r²SCAN run on Mg(N₃)₂ [Ama2] finished: E_form = 0.09 eV per atom
HSEsol run on RbCuZnS₂ [I4̄m2] finished: E_form = -0.92 eV per atom
r²SCAN+U run on Sr₃NiPtO₆ [R3̄c] finished: E_form = -2.22 eV per atom
r²SCAN run on InNb₃O₆ [Immm] finished: E_form = -2.39 eV per atom
r²SCAN run on HgPt2S3 [P-3m1] finished: E_form = -0.45 eV per atom
HSE06+D3 run on TlBiO₂ [P4mm] finished: E_form = -0.89 eV per atom
GGA-PBE run on LaRu₄B₄ [P4₂/n] finished: E_form = -0.47 eV per atom
r²SCAN+rVV10 run on Ba₂ZnGe₃ [P6/mmm] finished: E_form = -0.62 eV per atom
r²SCAN run on U7B2C7 [Cmmm] finished: E_form = -0.33 eV per atom
r²SCAN run on MgMn₆Si₆ [P6/mmm] finished: E_form = -0.25 eV per atom
GGA-PBE run on PrMgZn2 [Fm-3m] finished: E_form = -0.33 eV per atom
r²SCAN run on BaAg2PbSe4 [I222] finished: E_form = -0.77 eV per atom
r²SCAN run on Cs₄CrAgAs₃ [P2₁/m] finished: E_form = -0.48 eV per atom
r²SCAN run on Ag3AsSe3 [R3c] finished: E_form = -0.14 eV per atom; vs measured: formation enthalpy = -102 kJ/mol (at 298 K, by electromotive force measurements)
r²SCAN+rVV10 run on ScP3O9 [Cc] finished: E_form = -2.72 eV per atom
GGA-PBE run on Ti₃Mo₂C₅ [R3̄m] finished: E_form = -0.52 eV per atom
GGA-PBE run on La2Sb [I4/mmm] finished: E_form = -0.91 eV per atom; vs measured: formation enthalpy = -293.8 kJ/mol (300 K, direct-reaction isoperibol calorimetry)
r²SCAN run on CaMg₂MnH₈ [P3̄m1] finished: E_form = -0.33 eV per atom
r²SCAN run on TiFeCo₄Ge₂ [R3̄m] finished: E_form = -0.34 eV per atom
r²SCAN run on Pd₆Al₂Ge [P6̄2m] finished: E_form = -0.69 eV per atom
r²SCAN+rVV10 run on Nb₂V₂O₇F₅ [P1] finished: E_form = -2.97 eV per atom
r²SCAN run on Bi₂Mg₃Al₂Te₃ [Imm2] finished: E_form = -0.60 eV per atom
r²SCAN run on PaScC2 [I41/amd] finished: E_form = -0.62 eV per atom
r²SCANh run on Li4ICl3 [I-42m] finished: E_form = -1.90 eV per atom
r²SCANh run on Yb₃(PO₄)₂ [R3̄m] finished: E_form = -3.08 eV per atom
GGA-PBEsol run on MgHgO₂ [P6₃/mmc] finished: E_form = -1.58 eV per atom
r²SCAN run on CoMnO₄ [I4₁md] finished: E_form = -1.53 eV per atom
GGA-PBE run on BaNdV₂O₆ [P4/mmm] finished: E_form = -2.77 eV per atom
r²SCAN run on double perovskite Ca₂CrSbO₆ finished: E_form = -2.58 eV per atom
r²SCAN run on Mo₂C [P3̄m1] finished: E_form = -0.07 eV per atom; vs measured: Mo2C (phase not stated): formation enthalpy = -10.9 kcal/mol (298 K)
r²SCAN+rVV10 run on CrSCl [P2/c] finished: E_form = -1.23 eV per atom
r²SCAN+U run on ScWO₄ [Cm] finished: E_form = -2.87 eV per atom